{"formula": "perovskite KVF3", "sg": "Pm-3m, cubic", "xc": "PBE0", "theoretical minimum direct energy gap [eV]": 4.62, "crystal density [g/cm3]": 3.43}
{"formula": "Sr2SiS4", "sg": "Fd-3m", "xc": "HSE06", "theoretical minimum direct energy gap [eV]": 1.58, "experiment": "Sr2SiS4 (monoclinic P21/m): band gap = 4.35 eV (powder, diffuse reflectance)"}